Simulation summary

tetragonal Sn3Ge3Se5Te [P4mm], +1.6% biaxial strain in the (001) plane
functional: PET-OMat-S (machine-learned potential)
strain energy per atom: 5.045 meV per atom
avg. in-plane stress (+ = tension): 1.819 GPa

CuAu-ordered Ga2PAs [P-4m2], -1% biaxial strain in the (001) plane
functional: PBEsol
lowest optical-branch frequency at the BZ center (negative for an imaginary mode): 82.43 cm⁻¹

trigonal TiNb3C2P2 [P3m1]
functional: HSE12s+SOC
calculated Eg: 0.0 eV

Cr2TaWN4 [P3m1]
functional: PET-OMat-S (machine-learned potential)
heat of formation: -0.5 eV/atom

monoclinic As2TeSeBr2 [Cm]
functional: rVV10
volume: 29 Å³ per atom

rhombohedral ZnGeH6 [R-3]
functional: SevenNet-l3i5 (machine-learned potential)
remark: without LO-TO splitting
highest optical phonon frequency at Γ: 1561 cm⁻¹

tetragonal CuFeSb [P4/nmm]
functional: r2SCAN
remark: without LO-TO splitting
highest optical phonon frequency at Γ: 244 cm⁻¹

Co5Si [Cmmm], spins ferromagnetic
functional: PBEsol
unit cell dimension a: 3.459 Å
b lattice parameter: 10.38 Å
lattice constant c: 3.433 Å
density: 8.697 g/cm³
average nearest-neighbour interatomic distance: 2.409 Å

hexagonal NbC (columbium carbide) [P-6m2], +1.6% uniaxial strain along [0001], other dimensions held
functional: r2SCAN
average nearest-neighbour interatomic distance: 2.288 Å
minimum first-shell distance around C: 2.288 Å
distance from carbon to the furthest atom in its first coordination sphere: 2.288 Å

Cs2UO2Cl4 [C2/m]
functional: PBEsol
remark: without LO-TO splitting
highest optical phonon frequency at Γ: 885 cm⁻¹
measured: highest zone-centre phonon = 922 cm⁻¹ (infrared spectroscopy)

orthorhombic ordered PbS0.6Se0.4 [Immm]
functional: GW (G₀W₀@PBE)
calculated direct gap Eg,dir: 0.599 eV

rhombohedral AgTmSe2 [R-3m]
functional: PBEsol
density of electronic states g(E) within roughly 0.2 eV on either side of the Fermi level: 2.431 states/eV per atom
average vF: 0.814 10⁵ m/s
DOS spin polarization near EF: -81.94 %
largest local spin magnetic moment μ_spin: 1.488 μ_B